Calculated properties

Formula; Symmetry; Case; Method; Remark; Ionization potential [eV]; observed
scheelite-type PbWO4; I41/a; (001) surface, 6.0 Å film; GGA-PBEsol; -; 6.11; -
BiS3Sb; R3m; ultrathin sheet, 3 ML; HSE06@PBE; doubtful; 6.12; -
O2Si; -; (0001) slab, thickness ~7 Å, Se replacing the outermost O atoms; GGA-PBE; -; 6.43; -
CaSb2Zn2 (10-11); P-3m1; film thickness 3.5 Å; r²SCAN; -; 4.47; -
Mo2NbO11Ta; R3m; ultrathin sheet, 2 ML; PBE+D3(BJ); doubtful; 8.75; -
Mg2N4SiSn (100); I-4; film thickness 11.8 Å; HSE06@PBE; -; 5.84; -
β-Ga2O3; C2/m; (100) surface, 17.9 Å film; GGA-PBE; -; 6.99; -
Cu2O; Pn-3m; (111) surface, 7.4 Å film; GGA-PBEsol; -; 4.91; ionisation energy 5.62 eV (cuprite, simple cubic, (111) face, 300 K, photoemission with 6 eV laser light)
HfO4Zr (100); P2_1; film thickness 15.3 Å; PBE0@PBE; -; 8.81; -
6H-SZn (10-10); P6_3mc; film thickness 11.1 Å; DFT-LDA; -; 5.15; SZn (phase not stated): ionisation energy 7.5 eV
Ge4Si; C2/m; (100) surface, 5.7 Å film, hydrogen-capped; DFT-LDA; -; 5.01; -
AlGaN3Sc (010); Imm2; film thickness 4.4 Å; GGA-PBE; -; 4.41; -
Nb2O5; -; neutral O-site vacancy (V_O) (site 1 of 5) in a sheet, supercell of 28 atoms; HSE; -; 7.33; -
SSeZr; P-3m1; ultrathin sheet, 1 ML; rev-vdW-DF2; -; 5.98; -
LaYGeI2; R3m; sheet, 2 layers; HSE; doubtful: the run may have ended in a false, metastable or unconverged electronic or spin state; 4.38; -
monoclinic O4WZn (001); -; film thickness 5.0 Å; GGA-PBE; -; 7.82; -
wurtzite-derived N2SiZn (100); -; film thickness 13.2 Å; GGA-PBE; -; 5.51; -
Li4N2Sr (110); I4_1/amd; film thickness 5.4 Å; vdW-DF-cx; -; 2.37; -
PtNiO4; C2/m; sheet, 2 layers; vdW-DF-C09; -; 7.43; -
AlAsGaSb (11-20); R3m; film thickness 8.3 Å; DFT-LDA; -; 4.99; -
InSbSeTe2; R3m; sheet, 2 layers; HSE03; doubtful; 4.46; -
InN3ScY; -; (110) slab, ~10 Å thick; HSE; -; 4.30; -
InI; Cmcm; (010) surface, 6.2 Å film; r2SCAN+rVV10+SOC; -; 4.95; -
HfZrSe4; -; sheet; GGA-PBE; -; 5.48; -
MgSn2O3; P21/m; (010) surface, 8.0 Å film; GGA-PBE; -; 4.66; -
wurtzite CdTe (11-20); -; film thickness 11.7 Å; HSE06@PBE; -; 5.80; CdTe (phase not stated): ionisation energy 5.78 eV (p-type, quoted as hole affinity)
orthorhombic perovskite F3MgNa (001); -; film thickness 10.7 Å; r²SCAN; -; 8.40; -
MgGeBr6; R3; sheet, 1 layer; PBEsol+D3(BJ); -; 6.93; -
Cl6CoIr; -; substitutional Mo on the Ir site (Mo_Ir) in a sheet, 1/4 substitution; GGA-PBE; -; 6.04; -
BiSb3SeTe5; Cm; ultrathin sheet, 1 ML; PBE+D3(BJ); -; 4.95; -
Cd4LaNaP4 (100); P2/m; film thickness 14.0 Å; GGA-PBEsol; -; 4.33; -
cubic AsB (110); -; film thickness 15.3 Å; HSE06@PBE; -; 5.43; -